Computed values

Compound; Space group; Functional; Bulk modulus [GPa]; experiment
OsW2N; P63/mmc, #194; DFT-r2SCAN; 390; -
CuAg2SeBr2; Imm2, #44; DFT-r2SCAN; 36; -
BeHgTe2; I-42d, #122; DFT-r2SCAN; 49; -
ZnInO(PO4); Pnma; r2SCAN+rVV10; 139; -
ordered Mg0.8Cd0.2Te; P3m1, #156; r2SCAN+rVV10; 39; -
TcMo2TaSc17O36; P1, #1; DFT-r2SCAN; 187; -
orthorhombic lanthanum tantalate; -; DFT-r2SCAN; 140; -
Ti4NiAg5; P4/mmm; DFT-r2SCAN; 118; -
Mg3Rb9H14F; I4/mcm, #140; DFT-r2SCAN; 15; -
yttrium(III) selenide (Y2Se3); R-3m, #166; r2SCAN+rVV10; 32; -
GaSiAsO6; P312, #149; DFT-r2SCAN; 234; -
Sc2BeSe4; Fd-3m, #227; DFT-r2SCAN; 72; -
Ga2Ni12CoSb; P4/mmm, #123; DFT-r2SCAN; 202; -
InLa4K3Se8; R-3m, #166; r2SCAN+rVV10; 37; -
CoMg4LiF12; P21, #4; DFT-r2SCAN; 90; -
lutetium molybdate (Lu2Mo3O12); P-421m, #113; DFT-r2SCAN; 71; -
Cr2GeN; Cmcm, #63; DFT-r2SCAN; 150; -
IrKTe3; P21/m, #11; r2SCAN+rVV10; 38; -
SnPt3; P63/mmc, #194; DFT-r2SCAN; 217; -
lead chromate (PbCrO4); I41/amd, #141; DFT-r2SCAN; 66; PbCrO4 (P21/c): bulk modulus 57 GPa (powder, 295 K, X-ray diffraction in a diamond cell)
BiNiLa2; Pnma, #62; r2SCAN+rVV10; 53; -
L12 AlCu3; -; DFT-r2SCAN; 152; -
Al7Ag24GdF48; P-1, #2; DFT-r2SCAN; 66; -
SnInScHgS6; I41md, #109; r2SCAN+rVV10; 58; -
vanadium pentoxide (V2O5); Cc, #9; r2SCAN+U; 33; V2O5 (Pmmn): bulk modulus 50 GPa
Al2V4O13; C2/m; DFT-r2SCAN; 104; -
tungsten diboride (WB2); R-3m, #166; DFT-PBEsol; 332; WB2 (P63/mmc): bulk modulus 349 GPa (powder, ultrasonic)
YCeN2; R-3m, #166; DFT-r2SCAN; 143; -
Ni2Nb3Si; Fd-3m, #227; DFT-PBEsol; 203; -
fluorite-type platinum dialuminide; Fm-3m, #225; DFT-r2SCAN; 143; -
bismuth arsenate (BiAsO4); I41/amd, #141; r2SCAN+rVV10; 128; -
sudburyite (palladium antimonide); P63/mmc, #194; r2SCAN+rVV10; 121; -